Calculated properties

Within r2SCAN, Ti6NbAl5 [P2/m] (at 16 GPa) is found to have an average volume per atom of 14.7 Å³ per atom.
monoclinic TiZrMo2Si4 [Pm, No. 6] was studied in PBEsol, where its average volume per atom equals 14.8 Å³ per atom.
tetragonal NbSrNO2 [P4mm, No. 99] was studied in PET-MAD-S 1.6 (machine-learned potential), where its average volume per atom equals 13.9 Å³ per atom.
In the lab, unstrained MoP (P-6m2) shows a volume of 14.35 Å³/atom (diffraction). hexagonal molybdenum monophosphide (-2% isotropic strain within the (11-20) plane) was studied in MS1, where its average volume per atom equals 14.0 Å³ per atom.
Within PBEsol, orthorhombic ZnHg3Se3Te [Pmm2, No. 25] is found to have an average volume per atom of 28.7 Å³ per atom.
When SiS2 (I-42d) at ambient pressure is measured, the volume is 21.34 Å³/atom (diffraction). tetragonal silicon(IV) sulfide [I-42d, No. 122] (at p = 6 GPa) was studied in MS1, where its average volume per atom equals 19.6 Å³ per atom.
tetragonal Fe3WSi2 [P4/mmm, No. 123] (at p = 6 GPa) was studied in PET-OMAD-S (machine-learned potential), where its average volume per atom equals 10.8 Å³ per atom.
When unstrained SiSe2 (Ibam) is measured, the volume is 28.28 Å³/atom (diffraction). Within LDA, trigonal silicon(IV) selenide (SiSe2) [P-3m1, No. 164] (+0.75% isotropic strain within the (0001) plane) is found to have an average volume per atom of 20.7 Å³ per atom.
Ta2IrAl5 [C2/m] was studied in r²SCAN+D3(BJ)-ATM, where its average volume per atom equals 15.6 Å³ per atom.
rhombohedral BiIn2Cu [R3m, No. 160] (at p = 3 GPa) was studied in PBEsol, where its average volume per atom equals 22.9 Å³ per atom.
triclinic V3NbO10 [P1, No. 1] (at p = 6 GPa) was studied in PET-MAD-S 1.6 (machine-learned potential), where its average volume per atom equals 11.8 Å³ per atom.
Experiment gives IrLaSi (P213) a volume of 21.47 Å³/atom (diffraction). cubic IrLaSi [P213, No. 198] was studied in PET-OMat-S (machine-learned potential), where its average volume per atom equals 22.2 Å³ per atom.
tetragonal PdYSb2 [P4/nmm, No. 129] was studied in SevenNet-l3i5 (machine-learned potential), where its average volume per atom equals 23.8 Å³ per atom.
tetragonal AlGa2Co3 [I4/mmm, No. 139] (ordered I4/mmm structure with 56% unlike-atom pairs) was studied in PBEsol, where its average volume per atom equals 11.4 Å³ per atom.
monoclinic Hg2Cd4SeTe5 [Cm, No. 8] was studied in Stillinger-Weber (force field), where its average volume per atom equals 32.8 Å³ per atom.
Within PET-MAD-S 1.6 (machine-learned potential), orthorhombic W5Nb2Ta [Fmmm, No. 69] is found to have an average volume per atom of 16.7 Å³ per atom.
Within EAM (force field), PdCu2Al3 [P4/mmm] (-1.6% biaxial strain in the (001) plane) (remark: doubtful: it relaxed to a cell whose proportions differ from the given one's by over 8%) is found to have an average volume per atom of 15.0 Å³ per atom.
Within PBEsol, monoclinic Ni3Co7 [C2/m, No. 12] is found to have an average volume per atom of 10.4 Å³ per atom.
Within r²SCAN+rVV10, C14H12Ag2F6N4S4 [P-1] is found to have an average volume per atom of 12.5 Å³ per atom.
monoclinic SnGe5 [Cm, No. 8] (at p = 2 GPa) was studied in GFN1-xTB (tight binding), where its average volume per atom equals 24.8 Å³ per atom.
Within EAM (force field), orthorhombic Mo5TaTi [Fmm2, No. 42] is found to have an average volume per atom of 16.2 Å³ per atom.
Within HSE06, rhombohedral AlRh3Gd2 [R-3m, No. 166] (at p = 2.5 GPa) is found to have an average volume per atom of 17.6 Å³ per atom.
Within HSE12s, monoclinic IrPd3Ge4 [C2/m, No. 12] is found to have an average volume per atom of 16.2 Å³ per atom.
cubic Zn4NbTi [F-43m, No. 216] was studied in PET-MAD-S 1.6 (machine-learned potential), where its average volume per atom equals 14.6 Å³ per atom.
trigonal Si3C2Sn [P3m1, No. 156] (at p = 12 GPa) was studied in CHGNet 0.3.0 (machine-learned potential) (remark: doubtful: it relaxed to a cell whose proportions differ from the given one's by over 8%), where its average volume per atom equals 13.9 Å³ per atom.
Within vdW-DF-cx, trigonal Al2Ti6O [P-3m1, No. 164] (at p = 9 GPa) is found to have an average volume per atom of 14.0 Å³ per atom.
Within PBEsol, CaIn2GeO6 [R-3] (R-3 order with 40% unlike pairs) is found to have an average volume per atom of 13.2 Å³ per atom.
Measurements on unstrained C6H6S6 (P21/c) find a volume of 13.81 Å³/atom (293 K, diffraction). Within PET-OMat-S+D3(BJ) (machine-learned potential), monoclinic C6H6S6 [P21/c, No. 14] (uniaxially strained by +0.8% along [010]) is found to have an average volume per atom of 12.9 Å³ per atom.
tetragonal SnTiPb2O6 [P4/mmm, No. 123] was studied in PBEsol, where its average volume per atom equals 12.8 Å³ per atom.
When CuAlSe2 (I-42d) is measured, the volume is 21.54 Å³/atom (diffraction). chalcopyrite copper aluminum selenide was studied in HSE06, where its average volume per atom equals 21.9 Å³ per atom.
Experimentally, C14H10N4O4 (P-1) at ambient pressure has a volume of 10.53 Å³/atom (298 K, diffraction). triclinic C14H10N4O4 [P-1, No. 2] (at p = 0.5 GPa) was studied in r²SCAN+D3(BJ), where its average volume per atom equals 9.7 Å³ per atom.
triclinic C4N5O3 [P-1, No. 2] (at p = 4.5 GPa) was studied in HSE06+D3(BJ), where its average volume per atom equals 10.1 Å³ per atom.